## CsSnI2Br perovskite (P4/mmm, no. 123)
r2SCAN+rVV10 results
theoretical smallest valence-to-conduction band separation at the same k-point: 0.26 eV
theoretical band gap with SOC: 0.00 eV
expt.: CsSnI2Br (alloy, Pm-3m): band gap = 1.37 eV (film, optical absorption onset); CsSnI2Br (phase not stated): optical gap = 1.37 eV (Tauc plot)

## K2OsO2Cl4 (I4/mmm)
HSE06 results
theoretical smallest valence-to-conduction band separation at the same k-point: 3.34 eV
theoretical band gap with SOC: 3.24 eV
theoretical smallest direct gap including spin–orbit coupling (SOC): 3.29 eV

## Sr2Mg2Bi3 (C2/m)
HSE06 results
theoretical smallest valence-to-conduction band separation at the same k-point: 0.56 eV
theoretical band gap with SOC: 0.12 eV
theoretical smallest direct gap including spin–orbit coupling (SOC): 0.12 eV

## triclinic SrIn2CrBr6 (P-1, no. 2)
HSE06 results
theoretical smallest valence-to-conduction band separation at the same k-point: 2.98 eV

## orthorhombic Sr2VN3 (Cmce, no. 64)
HSE06 results
theoretical smallest valence-to-conduction band separation at the same k-point: 2.48 eV
theoretical band gap with SOC: 2.48 eV

## orthorhombic LaBiGeO5 (Pbca, no. 61)
r²SCAN results
theoretical smallest valence-to-conduction band separation at the same k-point: 4.10 eV
theoretical band gap with SOC: 3.72 eV

## monoclinic LiNi(CO3)(SO4) (P2_1, no. 4)
HSE06 results
theoretical smallest valence-to-conduction band separation at the same k-point: 2.14 eV

## trigonal PbHgNpBr6 (P-31c, no. 163)
HSE06 results
theoretical smallest valence-to-conduction band separation at the same k-point: 1.17 eV

## Tl2BaSnSe4 (I-42m)
HSE06 results
theoretical smallest valence-to-conduction band separation at the same k-point: 1.49 eV
theoretical band gap with SOC: 1.18 eV
theoretical smallest direct gap including spin–orbit coupling (SOC): 1.31 eV

## trigonal SrErNpO6 (P-31c, no. 163)
HSE06 results
remark: 4f levels left out
theoretical smallest valence-to-conduction band separation at the same k-point: 3.22 eV
theoretical band gap with SOC: 2.86 eV
theoretical smallest direct gap including spin–orbit coupling (SOC): 2.88 eV

## tetragonal TlVCl2F (P4/mmm, no. 123)
HSE06 results
theoretical smallest valence-to-conduction band separation at the same k-point: 2.46 eV
theoretical band gap with SOC: 2.12 eV

## Mg3TeO6 (P21/c)
r²SCAN results
theoretical smallest valence-to-conduction band separation at the same k-point: 4.19 eV
theoretical band gap with SOC: 4.06 eV